Calculations on LiBiO₃ (R-3c, rhombohedral) with PBEsol (remark: without LO-TO splitting) yield an ω_max(Γ) of 620 cm^-1. With PBE, we obtain for Ba₃PBi (P6₃/mmc, hexagonal) (remark: without LO-TO splitting) an ω_max(Γ) of 291 cm^-1. With PBEsol, we obtain for A15 V₃As (biaxial ε_∥ = +1%, (110) plane) (remark: without LO-TO splitting) an ω_max(Γ) of 295 cm^-1. Calculations on Zr₂Ag (I4/mmm, tetragonal) (at p = 1.5 GPa) with PBEsol (remark: without LO-TO splitting) yield an ω_max(Γ) of 204 cm^-1. Calculations on C (R-3m, rhombohedral) (biaxial ε_∥ = +2%, (0001) plane) with GFN1-xTB (tight binding) (remark: without LO-TO splitting) yield an ω_max(Γ) of 1381 cm^-1. As measured, unstrained C (diamond, Fd-3m) has a highest zone-centre phonon of 1332 cm⁻¹ (single crystal, T2g, Raman). Calculations on B1 RbCl with PBE (remark: without LO-TO splitting) yield an ω_max(Γ) of 102 cm^-1. Experiment gives RbCl (Fm-3m) a highest zone-centre phonon of 118 cm⁻¹ (film, far-infrared transmission). Calculations on MgGeN₂ (R-3m, rhombohedral) ((0001) plane strained biaxially by +2%, remaining dimensions unchanged) with PBEsol (remark: without LO-TO splitting) yield an ω_max(Γ) of 637 cm^-1. With PBEsol, we obtain for ZrO2 (P42/nmc) (-0.5% biaxial strain in the (001) plane) (remark: without LO-TO splitting) an ω_max(Γ) of 648 cm^-1. Experimentally, unstrained ZrO2 (tetragonal, P42/nmc) has a highest zone-centre phonon of 648 cm⁻¹ (powder, Raman spectroscopy).